Simulation summary

Compound  Space group  Case  lab value  Method  Remark  Highest Γ-point phonon frequency [cm-1]
NiSe2  Pa-3  -  -  DFT-PBEsol  without LO-TO splitting  222
rock-salt ScN  Fm-3m  +2.25% biaxial strain in the (001) plane, other dimensions held  ScN (Fm-3m): highest zone-centre phonon = 340.7 cm⁻¹ (film, spectroscopic ellipsometry)  DFT (r2SCAN)  without LO-TO splitting  307